Sr3Ir2O7 [P2/c, monoclinic] was studied in DFT (r2SCAN), where its mean atomic volume equals 13.2 Å^3/atom.
LaPd6ThSe4S4 [P2/m, monoclinic] was studied in DFT (r2SCAN), where its mean atomic volume equals 20.5 Å^3/atom.
Within DFT (r2SCAN), Ni3As [Cmcm, orthorhombic] is found to have a mean atomic volume of 11.8 Å^3/atom.
Within r2SCAN+D4, Al2GeSiTe2 [P-3m1, trigonal] is found to have a mean atomic volume of 27.8 Å^3/atom.
Within r2SCAN+rVV10, KSbO3 [Pm-3m, cubic] is found to have a mean atomic volume of 12.3 Å^3/atom. Measurements on KSbO3 (R-3) find a volume of 15.11 Å³/atom (diffraction).
Ba7Ca16HgBr48 [Cm, monoclinic] was studied in r2SCAN0, where its mean atomic volume equals 36.6 Å^3/atom.
Within DFT (r2SCAN), In2Mo5O10 [P-1, triclinic] is found to have a mean atomic volume of 14.3 Å^3/atom.
AgBe6Au11O24 [C2/m] was studied in r2SCAN+rVV10, where its mean atomic volume equals 12.0 Å^3/atom.
KSc2Ta3N6 [P-6m2] was studied in DFT (r2SCAN), where its mean atomic volume equals 11.7 Å^3/atom.
HfZrSiN4 [Imma, orthorhombic] was studied in DFT (r2SCAN), where its mean atomic volume equals 11.7 Å^3/atom.
Within DFT (r2SCAN), LiZrTaNbC2S2 [P6_3mc, hexagonal] is found to have a mean atomic volume of 13.8 Å^3/atom.
Ti2V4C5 [C2/m, monoclinic] was studied in DFT (r2SCAN), where its mean atomic volume equals 10.1 Å^3/atom.
Na2CuBeAl3Si2 [Imm2, orthorhombic] was studied in DFT (r2SCAN), where its mean atomic volume equals 18.0 Å^3/atom.
NaCaPd6 [P4/mmm, tetragonal] was studied in DFT (r2SCAN), where its mean atomic volume equals 16.4 Å^3/atom.
Within DFT (r2SCAN), Sc6Hf7Ti3AsTe31 [P3m1] is found to have a mean atomic volume of 30.9 Å^3/atom.
Within r2SCAN+rVV10, NbCl4 [I4/mmm, tetragonal] is found to have a mean atomic volume of 27.0 Å^3/atom. Measurements on NbCl4 (C2/m) find a volume of 24.57 Å³/atom (diffraction).